crystal	space group	case	functional	calculated minimum direct energy gap [eV]	expt.
LiBiSn2O6	R3	-	HSE06@PBE	4.221	-
AlCl2	Pnna	on the lattice of GaCl2	HSE06@PBE	4.285	-
Zn2SSe	P3m1	-2.25% uniaxial strain along [0001]	GW (G0W0 from PBEsol)	2.726	-
Cd4Zn2Se3Te3	Cm	-3.6% uniaxial strain along [010]	HSE06@PBE	1.000	-
BaTiO3	Amm2	-	DFT-HSE06	3.990	BaTiO3 (tetragonal, P4mm): smallest direct gap = 3.05 eV (single crystal, 298 K, from k^2 extrapolation, optical absorption edge)
NaLi2CuTiSe4	P-42m	at 4 GPa	DFT-PBE	1.923	-
trigonal Mg3Sb2	-	+1% biaxial strain in the (11-20) plane	GW (G0W0 from PBE)	1.661	-
4H-SiC	-	+1.5% biaxial strain in the (0001) plane	GFN1-xTB (tight binding)	3.136	unstrained SiC (3C, F-43m): smallest direct gap = 6.0 eV (298 K)
Mg4SSeTe2	P-42m	-	PBEsol+D3(BJ)	1.775	-
WSSe	R3m	-	GFN1-xTB (tight binding)	2.139	WSSe (alloy, P63/mmc): optical gap = 1.77 eV (1 layer, micro-photoluminescence peak)
Sc3AlN4	Cm	on the lattice of Ga3AlN4	DFT-PBEsol	3.212	-
SiO2	Fddd	-	revPBE	5.918	SiO2 (P42/mnm): optical gap = 8.75 eV (single crystal, 290 K, optical absorption threshold)